Simulation summary

Task: estimate the PET-OMat-S (machine-learned potential) result for filled beta-cristobalite-type CsTaN2 (Fd-3m).
Answer: Hill shear modulus 29.92 GPa, Young's modulus (Voigt–Reuss–Hill average) 81.77 GPa, elastic modulus C<sub>11</sub> 127.8 GPa, elastic modulus C<sub>12</sub> 89.22 GPa, elastic modulus C<sub>44</sub> 40.16 GPa and polycrystalline Poisson's ratio ν (Hill average) 0.366

Task: estimate the DFT-PBEsol result for tetragonal YAg<sub>2</sub>GaS<sub>4</sub> (yttrium silver gallium sulfide) (I-4).
Answer: Hill shear modulus 10.74 GPa, Young's modulus (Voigt–Reuss–Hill average) 30.53 GPa, elastic modulus C<sub>11</sub> 70.25 GPa, elastic modulus C<sub>12</sub> 57.87 GPa and elastic modulus C<sub>13</sub> 61.13 GPa

Q: What does SevenNet-0 (machine-learned potential) give for YZrSb (P4/nmm)?
A: The Hill shear modulus is 24.58 GPa, the Young's modulus (Voigt–Reuss–Hill average) is 66.92 GPa, the elastic modulus C<sub>11</sub> is 98.69 GPa, the elastic modulus C<sub>12</sub> is 74.48 GPa, the elastic modulus C<sub>13</sub> is 64.63 GPa and the elastic modulus C<sub>33</sub> is 119.3 GPa.

Q: What does SevenNet-0 (machine-learned potential) give for Zr3ON (R32)?
A: The Hill shear modulus is 53.88 GPa, the Young's modulus (Voigt–Reuss–Hill average) is 144.5 GPa, the elastic modulus C<sub>11</sub> is 230.4 GPa, the elastic modulus C<sub>12</sub> is 107.2 GPa, the elastic modulus C<sub>13</sub> is 121.4 GPa and the elastic modulus C<sub>33</sub> is 203.6 GPa.

Q: What does PET-MAD-S 1.6 (machine-learned potential) give for K3NaN4Cl2 (Cm)?
A: The Hill shear modulus is 12.00 GPa, the Young's modulus (Voigt–Reuss–Hill average) is 29.95 GPa, the maximum zone-centre phonon frequency ω<sub>max</sub> of the modelled cell is 1946 1/cm, the mixing enthalpy with respect to C2/m K<sub>2</sub>N<sub>2</sub>Cl and C2/m Na<sub>2</sub>N<sub>2</sub>Cl is 13.41 meV atom⁻¹, the polycrystalline Poisson's ratio ν (Hill average) is 0.248 and the aggregate compressional wave velocity V<sub>P</sub> is 4.195 km/s.

Task: estimate the PET-OMAD-S (machine-learned potential) result for trigonal NiCuSb<sub>2</sub> (nickel copper antimonide) (P-3m1).
Answer: Hill shear modulus 40.38 GPa, Young's modulus (Voigt–Reuss–Hill average) 106.2 GPa, elastic modulus C<sub>11</sub> 146.9 GPa, elastic modulus C<sub>12</sub> 70.90 GPa, elastic modulus C<sub>13</sub> 68.75 GPa and elastic modulus C<sub>33</sub> 152.9 GPa

Q: What does PET-OMat-S (machine-learned potential) give for tetragonal ScAgSe<sub>2</sub> (scandium silver selenide) (P-42<sub>1</sub>m)?
A: The Hill shear modulus is 27.64 GPa, the Young's modulus (Voigt–Reuss–Hill average) is 71.38 GPa, the elastic modulus C<sub>11</sub> is 87.29 GPa, the elastic modulus C<sub>12</sub> is 37.95 GPa, the elastic modulus C<sub>13</sub> is 45.98 GPa and the elastic modulus C<sub>33</sub> is 77.80 GPa.

Q: What does PET-MAD-S 1.6 (machine-learned potential) give for cubic Ta<sub>3</sub>VC<sub>4</sub> (tantalum vanadium carbide) (Pm-3m)?
A: The Hill shear modulus is 152.7 GPa, the Young's modulus (Voigt–Reuss–Hill average) is 381.6 GPa, the maximum zone-centre phonon frequency ω<sub>max</sub> of the modelled cell is 588.7 1/cm, the mixing enthalpy with respect to Fm-3m TaC and Fm-3m VC is 12.40 meV atom⁻¹, the polycrystalline Poisson's ratio ν (Hill average) is 0.250 and the aggregate compressional wave velocity V<sub>P</sub> is 6.053 km/s.

Task: estimate the hybrid DFT (HSE06) result for tetragonal GaGe<sub>2</sub>Sb (I-42d).
Answer: Hill shear modulus 40.45 GPa, Young's modulus (Voigt–Reuss–Hill average) 98.39 GPa, elastic modulus C<sub>11</sub> 96.43 GPa, elastic modulus C<sub>12</sub> 39.42 GPa, elastic modulus C<sub>13</sub> 37.57 GPa and elastic modulus C<sub>33</sub> 97.94 GPa

Task: estimate the PET-OMAD-S (machine-learned potential) result for Pb2SnS3 (P-3m1).
Answer: Hill shear modulus 25.35 GPa, Young's modulus (Voigt–Reuss–Hill average) 65.58 GPa, elastic modulus C<sub>11</sub> 86.52 GPa, elastic modulus C<sub>12</sub> 27.68 GPa, elastic modulus C<sub>13</sub> 44.59 GPa and elastic modulus C<sub>33</sub> 68.99 GPa

Task: estimate the DFT-PBEsol result for rhombohedral KSrP (potassium strontium phosphide) (R-3m).
Answer: Hill shear modulus 14.13 GPa, Young's modulus (Voigt–Reuss–Hill average) 36.25 GPa, elastic modulus C<sub>11</sub> 44.87 GPa, elastic modulus C<sub>12</sub> 18.84 GPa and elastic modulus C<sub>13</sub> 18.17 GPa

Q: What does SevenNet-0 (machine-learned potential) give for La2Co4Sb3As (Amm2)?
A: The Hill shear modulus is 22.26 GPa, the Young's modulus (Voigt–Reuss–Hill average) is 60.83 GPa, the maximum zone-centre phonon frequency ω<sub>max</sub> of the modelled cell is 272.9 1/cm, the mixing enthalpy with respect to I4/mmm LaCo<sub>2</sub>As<sub>2</sub> and I4/mmm LaCo<sub>2</sub>Sb<sub>2</sub> is -17.32 meV atom⁻¹, the polycrystalline Poisson's ratio ν (Hill average) is 0.366 and the aggregate compressional wave velocity V<sub>P</sub> is 3.639 km/s.

Task: estimate the PET-MAD-S 1.6 (machine-learned potential) result for FrCs2I3Br6 (C2/m).
Answer: Hill shear modulus 6.78 GPa, Young's modulus (Voigt–Reuss–Hill average) 17.20 GPa, polycrystalline Poisson's ratio ν (Hill average) 0.269, aggregate compressional wave velocity V<sub>P</sub> 2.148 km/s, aggregate shear-wave velocity V<sub>S</sub> 1.208 km/s and θ<sub>D</sub>^el 116.8 K

Q: What does DFT-PBEsol give for SnSi2 (C2/m)?
A: The Hill shear modulus is 44.27 GPa, the Young's modulus (Voigt–Reuss–Hill average) is 110.0 GPa, the polycrystalline Poisson's ratio ν (Hill average) is 0.242, the Vickers hardness H<sub>V</sub> from an empirical formula is 6.685 GPa and the aggregate compressional wave velocity V<sub>P</sub> is 5.708 km/s.

Q: What does PET-MAD-S 1.6 (machine-learned potential) give for tetragonal HfPtZnCu intermetallic (I-4m2)?
A: The Hill shear modulus is 35.05 GPa, the Young's modulus (Voigt–Reuss–Hill average) is 97.98 GPa, the elastic modulus C<sub>11</sub> is 177.1 GPa, the elastic modulus C<sub>12</sub> is 161.7 GPa, the elastic modulus C<sub>13</sub> is 135.2 GPa and the elastic modulus C<sub>33</sub> is 222.8 GPa.

Q: What does PET-MAD-S 1.6 (machine-learned potential) give for orthorhombic In<sub>4</sub>NPAs<sub>2</sub> (Amm2)?
A: The Hill shear modulus is 28.85 GPa, the Young's modulus (Voigt–Reuss–Hill average) is 76.06 GPa, the polycrystalline Poisson's ratio ν (Hill average) is 0.318, the Vickers hardness H<sub>V</sub> from an empirical formula is 4.357 GPa, the aggregate compressional wave velocity V<sub>P</sub> is 4.380 km/s and the aggregate shear-wave velocity V<sub>S</sub> is 2.262 km/s.

Q: What does PET-OMAD-S (machine-learned potential) give for tetragonal NbPt intermetallic (P4/nmm)?
A: The Hill shear modulus is 64.50 GPa, the Young's modulus (Voigt–Reuss–Hill average) is 175.9 GPa, the elastic modulus C<sub>11</sub> is 329.5 GPa, the elastic modulus C<sub>12</sub> is 116.0 GPa, the elastic modulus C<sub>13</sub> is 177.4 GPa and the elastic modulus C<sub>33</sub> is 343.2 GPa.

Task: estimate the DFT (r2SCAN) result for antifluorite magnesium germanide.
Answer: Hill shear modulus 50.13 GPa, Young's modulus (Voigt–Reuss–Hill average) 116.1 GPa, elastic modulus C<sub>11</sub> 125.3 GPa, elastic modulus C<sub>12</sub> 22.33 GPa and elastic modulus C<sub>44</sub> 49.25 GPa
In the lab, it shows a shear modulus of 46.9 GPa (single crystal, isotropic average of measured single-crystal elastic constants), a C11 of 118 GPa (single crystal, 298 K, adiabatic), a C12 of 23 GPa (single crystal, 298 K, adiabatic) and a C44 of 47 GPa (single crystal, 298 K, adiabatic).

Q: What does Stillinger-Weber (force field) give for trigonal Cd<sub>3</sub>Zn<sub>3</sub>SeTe<sub>5</sub> (P3m1)?
A: The Hill shear modulus is 22.03 GPa, the Young's modulus (Voigt–Reuss–Hill average) is 57.71 GPa, the elastic modulus C<sub>11</sub> is 81.48 GPa, the elastic modulus C<sub>12</sub> is 37.22 GPa, the elastic modulus C<sub>13</sub> is 33.14 GPa and the elastic modulus C<sub>33</sub> is 85.63 GPa.

Q: What does Stillinger-Weber (force field) give for Zn3SeTe2 (Imm2)?
A: The Hill shear modulus is 28.25 GPa, the Young's modulus (Voigt–Reuss–Hill average) is 74.57 GPa, the polycrystalline Poisson's ratio ν (Hill average) is 0.320, the aggregate compressional wave velocity V<sub>P</sub> is 4.385 km/s, the aggregate shear-wave velocity V<sub>S</sub> is 2.256 km/s and the θ<sub>D</sub>^el is 252.5 K.

Q: What does PET-OMAD-S (machine-learned potential) give for monoclinic Cs<sub>2</sub>KInBr<sub>2</sub>Cl<sub>2</sub> (P2/m)?
A: The Hill shear modulus is 6.76 GPa, the Young's modulus (Voigt–Reuss–Hill average) is 17.73 GPa, the maximum zone-centre phonon frequency ω<sub>max</sub> of the modelled cell is 127.4 1/cm, the polycrystalline Poisson's ratio ν (Hill average) is 0.311, the aggregate compressional wave velocity V<sub>P</sub> is 2.627 km/s and the aggregate shear-wave velocity V<sub>S</sub> is 1.377 km/s.

Task: estimate the PET-OMat-S (machine-learned potential) result for rhombohedral SrAsH (R3m).
Answer: Hill shear modulus 18.83 GPa, Young's modulus (Voigt–Reuss–Hill average) 47.44 GPa, elastic modulus C<sub>11</sub> 58.82 GPa, elastic modulus C<sub>12</sub> 23.51 GPa, elastic modulus C<sub>13</sub> 21.13 GPa and elastic modulus C<sub>33</sub> 48.54 GPa

Q: What does PET-OMat-S (machine-learned potential) give for rhombohedral Zn<sub>3</sub>InAlS<sub>6</sub> (zinc indium aluminum sulfide) (R3)?
A: The Hill shear modulus is 25.06 GPa, the Young's modulus (Voigt–Reuss–Hill average) is 62.93 GPa, the elastic modulus C<sub>11</sub> is 73.89 GPa, the elastic modulus C<sub>12</sub> is 28.90 GPa, the elastic modulus C<sub>13</sub> is 20.50 GPa and the elastic modulus C<sub>33</sub> is 99.95 GPa.

Q: What does PET-OMat-S (machine-learned potential) give for tetragonal Sc<sub>3</sub>CoIn<sub>2</sub> intermetallic (P4/mmm)?
A: The Hill shear modulus is 43.44 GPa, the Young's modulus (Voigt–Reuss–Hill average) is 110.2 GPa, the elastic modulus C<sub>11</sub> is 129.3 GPa, the elastic modulus C<sub>12</sub> is 48.86 GPa, the elastic modulus C<sub>13</sub> is 61.93 GPa and the elastic modulus C<sub>33</sub> is 110.7 GPa.

Task: estimate the PET-OMAD-S (machine-learned potential) result for monoclinic In<sub>4</sub>PAs<sub>3</sub> (Pm).
Answer: Hill shear modulus 25.59 GPa, Young's modulus (Voigt–Reuss–Hill average) 66.53 GPa, polycrystalline Poisson's ratio ν (Hill average) 0.300, Vickers hardness H<sub>V</sub> from an empirical formula 3.863 GPa, aggregate compressional wave velocity V<sub>P</sub> 4.076 km/s and aggregate shear-wave velocity V<sub>S</sub> 2.178 km/s

Task: estimate the PET-OMat-S (machine-learned potential) result for rhombohedral Zr<sub>6</sub>CN<sub>5</sub> (R32).
Answer: Hill shear modulus 88.48 GPa, Young's modulus (Voigt–Reuss–Hill average) 232.4 GPa, elastic modulus C<sub>11</sub> 355.1 GPa, elastic modulus C<sub>12</sub> 131.8 GPa, elastic modulus C<sub>13</sub> 97.25 GPa and elastic modulus C<sub>33</sub> 516.7 GPa

Q: What does PET-MAD-S 1.6 (machine-learned potential) give for rhombohedral ScLiGa<sub>2</sub> intermetallic (R-3m)?
A: The Hill shear modulus is 47.69 GPa, the Young's modulus (Voigt–Reuss–Hill average) is 114.4 GPa, the elastic modulus C<sub>11</sub> is 128.7 GPa, the elastic modulus C<sub>12</sub> is 15.78 GPa, the elastic modulus C<sub>13</sub> is 43.80 GPa and the elastic modulus C<sub>33</sub> is 106.8 GPa.

Q: What does PET-OMAD-S (machine-learned potential) give for orthorhombic TaZr<sub>3</sub>C<sub>2</sub>N<sub>2</sub> (Cmmm)?
A: The Hill shear modulus is 145.1 GPa, the Young's modulus (Voigt–Reuss–Hill average) is 363.7 GPa, the polycrystalline Poisson's ratio ν (Hill average) is 0.253, the aggregate compressional wave velocity V<sub>P</sub> is 7.012 km/s, the aggregate shear-wave velocity V<sub>S</sub> is 4.030 km/s and the θ<sub>D</sub>^el is 585.8 K.

Task: estimate the DFT-PBEsol result for tetragonal Ca<sub>4</sub>AsSe<sub>2</sub>Cl (I4/mmm).
Answer: Hill shear modulus 30.94 GPa, Young's modulus (Voigt–Reuss–Hill average) 75.84 GPa, elastic modulus C<sub>11</sub> 114.2 GPa, elastic modulus C<sub>12</sub> 17.77 GPa, elastic modulus C<sub>13</sub> 17.82 GPa and elastic modulus C<sub>33</sub> 83.35 GPa

Q: What does DFT-PBEsol give for rhombohedral MgHg<sub>2</sub>ZnTe<sub>4</sub> (magnesium mercury zinc telluride) (R3m)?
A: The Hill shear modulus is 14.55 GPa, the Young's modulus (Voigt–Reuss–Hill average) is 39.09 GPa, the elastic modulus C<sub>11</sub> is 64.95 GPa, the elastic modulus C<sub>12</sub> is 32.21 GPa, the elastic modulus C<sub>13</sub> is 27.76 GPa and the elastic modulus C<sub>33</sub> is 69.45 GPa.

Task: estimate the N12 result for trigonal CdHg<sub>5</sub>S<sub>2</sub>Te<sub>4</sub> (P3m1).
Answer: Hill shear modulus 14.38 GPa, Young's modulus (Voigt–Reuss–Hill average) 38.57 GPa, elastic modulus C<sub>11</sub> 63.21 GPa, elastic modulus C<sub>12</sub> 30.12 GPa, elastic modulus C<sub>13</sub> 26.47 GPa and elastic modulus C<sub>33</sub> 72.06 GPa

Q: What does DFT-PBEsol give for AgBiSe (Pnma)?
A: The Hill shear modulus is 4.55 GPa, the Young's modulus (Voigt–Reuss–Hill average) is 13.06 GPa, the polycrystalline Poisson's ratio ν (Hill average) is 0.436, the aggregate compressional wave velocity V<sub>P</sub> is 2.327 km/s, the aggregate shear-wave velocity V<sub>S</sub> is 0.784 km/s and the θ<sub>D</sub>^el is 85.81 K.